First-principles data

GGA-PBEsol gives NaLiS$_{3}$ (Cmc2$_{1}$) (remark: doubtful: the cell and its end members may not have kept one structure) an energy of mixing ΔE$_{mix}$ (reference states: Na$_{2}$S$_{3}$ and Li$_{2}$S$_{3}$, both in space group Cmc21) of -8.458 meV atom⁻¹.

r2SCAN+SOC predicts that boron at a substitutional site (B$_{Ge}$) (site 2 of 2) in R8 Ge (1 out of 32) (remark: doubtful: it includes the strain energy of another functional's geometry) has a substitution energy of 1.3 eV.

GGA-PBEsol gives a (11$\bar{2}$0) surface slab of ordered Sc$_{0.5}$In$_{0.5}$N (~8 Å thick ({110} of the parent cubic lattice)) a unit cell dimension a of 5.519 Å, a length of lattice vector b of 5.632 Å, a mean NN distance of 2.171 Å and a vertical height h between the lowest and highest atoms of 6.429 Å.

MS2 predicts that the (11-20) surface of Ta2CAl (R-3m) (6.2 Å film) has a work function Φ of 3.8 eV.

HSE06@PBE gives the Mg$_{2}$Pt$_{3}$O$_{8}$(0001) surface (R$\bar{3}$m) (thickness t = 14.5 Å) a calculated bandgap energy of 3.1 eV.

PET-MAD-S 1.6 (machine-learned potential) predicts that a neutral germanium-on-silicon antisite defect (Ge$_{Si}$) in WGeSi (Cmcm) (36-atom cell, chemical potentials of the pure elements) has a formation energy of 0.6 eV.

GGA-PBE gives CdHgMgZnSe4 (Aem2) an avg. distance from Mg to its 4 NNs of 2.609 Å.

MEAM (force field) gives body-centered cubic V an atomic volume of 14 Å^3/atom. In the lab, V (Im-3m) shows a volume of 13.89 Å³/atom (diffraction).

GGA-PBE gives the (100) surface of Na3WMo2O6 (C2/m) (5.1 Å film) a surface energy of 1.5 J m-2.

rev-vdW-DF2 predicts that a two-dimensional (2D) nanosheet of 2H-WS$_{2}$ (N = 3 layers) has a CBM depth below vacuum of 4.2 eV. Measurements on WS2 (R3m) find an electron affinity of 3.62 eV (film, 1 layer, inverse photoemission with UPS).

GGA-PBE gives Cl substituting for I in a sheet of MgI2 (1 in 24) a unit cell dimension a of 4.179 Å, a vertical height h between the lowest and highest atoms of 3.455 Å, an average distance from the dopant site to its 3 nearest neighbors of 2.592 Å and a relative change in area per atom of -1.043 %.

LDA predicts that Na$_{4}$CuPdF$_{8}$ (P$\bar{1}$) (remark: doubtful: it includes the strain energy of another functional's geometry) has a ΔH$_{f}$ of -2.3 eV atom⁻¹.